ordered In0.5Ga0.25Al0.25Sb [#38]
functional: PBEsol
mean atomic volume: 31.7 Å³/atom

C2H4S2 [#33], at a pressure of 3 GPa
functional: r²SCAN+D4
mean atomic volume: 11.3 Å³/atom

Fe4IrAl5 [#123]
functional: PBEsol
mean atomic volume: 11.9 Å³/atom

Sc9Pd11 [#87], at a pressure of 4 GPa
functional: PBEsol
mean atomic volume: 16.6 Å³/atom

C3H9In [#86]
functional: rVV10
mean atomic volume: 9.9 Å³/atom
expt.: volume = 10.27 Å³/atom (100 K, diffraction)

Li7Mg5Ni4Ag2 [#8], +1% (001) biaxial strain
functional: PBEsol
mean atomic volume: 15.0 Å³/atom

CaYSe2 [#123]
functional: PBEsol
mean atomic volume: 23.8 Å³/atom

GeS [#51]
functional: rev-vdW-DF2
mean atomic volume: 26.6 Å³/atom
expt.: GeS (Pnma): volume = 20.48 Å³/atom (diffraction)

SbGaBr6 [#148]
functional: SevenNet-0 (machine-learned potential)
mean atomic volume: 32.1 Å³/atom

ZnSiO3 [#51]
functional: r²SCAN+rVV10
mean atomic volume: 11.1 Å³/atom
expt.: ZnSiO3 (C2/c): volume = 11.05 Å³/atom (diffraction)

Ca6SbP5 [#157]
functional: PET-OMat-S (machine-learned potential)
mean atomic volume: 25.8 Å³/atom

CuAlTe2 [Ama2]
functional: r²SCAN
mean atomic volume: 27.5 Å³/atom

Ca3MgGe6 [#6]
functional: HISS
mean atomic volume: 26.4 Å³/atom

Y2CoWO6 [R-3]
functional: PBEsol
mean atomic volume: 11.4 Å³/atom

Rh, +1.2% uniaxial strain parallel to [111]
functional: TM
mean atomic volume: 13.8 Å³/atom
expt.: unstrained Rh (Fm-3m): volume = 13.75 Å³/atom (diffraction)

CaCd2P2 [#164]
functional: PBEsol
mean atomic volume: 21.7 Å³/atom
expt.: volume = 22.28 Å³/atom (diffraction)

C15Bi2O15W3 [#2], at a pressure of 1.5 GPa
functional: vdW-DF3-opt2
remark: doubtful: the cell isn't fully relaxed
mean atomic volume: 15.3 Å³/atom
expt.: C15Bi2O15W3 (P-1) at ambient pressure: volume = 17.61 Å³/atom (diffraction)

InGaS3 [#169], -2% (0001) biaxial strain
functional: r²SCAN
mean atomic volume: 23.2 Å³/atom

MnTi2S4 [C2/m], at 2 GPa
functional: PBEsol
mean atomic volume: 15.2 Å³/atom

ReO3 [#191]
functional: HSE06
mean atomic volume: 10.1 Å³/atom
expt.: ReO3 (Pm-3m): volume = 13.02 Å³/atom (diffraction)

TiNi2 [Fd-3m]
functional: PBEsol
mean atomic volume: 12.1 Å³/atom

ordered GeS0.25Se0.5Te0.25 [#10], at a pressure of 1.5 GPa
functional: r²SCAN
mean atomic volume: 22.1 Å³/atom

ordered Cd0.2Zn0.8O [#139], -1% (001) biaxial strain
functional: r²SCAN
mean atomic volume: 10.5 Å³/atom

ordered Ba2CN2BrI0.5Cl0.5 [#1]
functional: r²SCAN
mean atomic volume: 27.2 Å³/atom